Task: estimate the r2SCAN meta-GGA result for LuSbO4 [C2/m] (treated as non-magnetic).
Answer: energy of formation -2.5 eV/atom

Task: estimate the r2SCAN meta-GGA result for Hf3Co4Al [P4/mmm].
Answer: volume 15 Å³/atom

Q: What does r2SCAN meta-GGA give for VAu2N [P3m1] (remark: the magnetic order is undecided)?
A: The net moment is 0.0 μB/atom.

Q: What does DFT (PBEsol) give for Ta3Mn3C [Fd-3m]?
A: The volume is 13 Å³/atom.

Q: What does r2SCAN meta-GGA give for MgZnAlNbO6 [R3]?
A: The net moment is 0.0 μB/atom.

Q: What does r²SCAN+U give for LaNiInRuO6 [P42]?
A: The energy of formation is -2.1 eV/atom.

Task: estimate the r2SCAN meta-GGA result for spinel CoCr2O4 [Fd-3m].
Answer: bulk modulus 201 GPa
As measured, it has a bulk modulus of 209 GPa (powder, synchrotron XRD in diamond anvil cell).

Task: estimate the r2SCAN meta-GGA result for Ti5TaC5 [C2/m].
Answer: shear modulus 173 GPa and Young's modulus 418 GPa

Task: estimate the r²SCAN+rVV10 result for YMoSe3 [P4/mmm].
Answer: volume 22 Å³/atom

Task: estimate the r2SCAN meta-GGA result for CsRbPa2Te6 [Fm-3m].
Answer: net moment 0.0 μB/atom

Q: What does r2SCAN meta-GGA give for Fe2Be15Al2 [R-3m]?
A: The volume is 9 Å³/atom.

Task: estimate the r2SCAN meta-GGA result for PdPt2Au [Pmma].
Answer: energy of formation -0.1 eV/atom

Task: estimate the r²SCAN+D4 result for a (112) slab of YSbSe [P4/nmm].
Answer: work function 4.1 eV

Task: estimate the r2SCAN meta-GGA result for CsLiMgH4 [P4/nmm].
Answer: volume 15 Å³/atom

Task: estimate the r2SCAN meta-GGA result for WMo2N [C2221].
Answer: computed band gap 0.0 eV

Q: What does r2SCAN meta-GGA give for Fe4Co4PtGa [P4/mmm]?
A: The volume is 12 Å³/atom.

Task: estimate the r²SCAN+U result for MgMnV(PO4)2F2 [P-1].
Answer: largest atomic moment 4.16 μB, magnetisation 0.00 T and lead of parallel spins over the best other order -2 meV per magnetic atom

Task: estimate the r²SCAN+rVV10 result for C3HBN [P-3m1].
Answer: density 2.46 g/cm³, energy above competing phases 40 meV/atom and cohesive energy 6.58 eV/atom

Q: What does r2SCAN meta-GGA give for sodium hexafluorophosphate (NaPF6) [Fm-3m]?
A: The computed band gap is 8.4 eV.

Q: What does G0W0@r²SCAN give for Tl(NO3)3 [R-3c] (start: r²SCAN)?
A: The least direct gap by G0W0 from r2SCAN is 4.05 eV and the excess of the least direct gap over the band gap by G0W0 from r2SCAN is 0.00 eV.

Q: What does r²SCAN+U give for Cu3WO6 [R-3]?
A: The net moment is 0.0 μB/atom.

Task: estimate the r2SCAN meta-GGA result for Mg2NbN3 [Cmme].
Answer: energy of formation -1.2 eV/atom

Task: estimate the a fit to the RPA's screening (on r²SCAN's bands) result for alpha-perfluoromethane [C2/c].
Answer: inverse range of the screening 1.51 Å⁻¹

Q: What does r2SCAN meta-GGA give for Ti2Zn3Sn [Cmcm]?
A: The computed band gap is 0.0 eV.